| Compound | Space group | Functional | Volume by the RPA [Å³ per atom] | measured |
|---|---|---|---|---|
| alpha-ThSi2-type LaGe2 | I41/amd | the RPA on the volume (on r2SCAN's orbitals) | 23.39 | - |
| pyrite-type As<sub>2</sub>Pd | - | the RPA on the volume (on r2SCAN's orbitals) | 18.18 | volume 17.81 Å³/atom (diffraction) |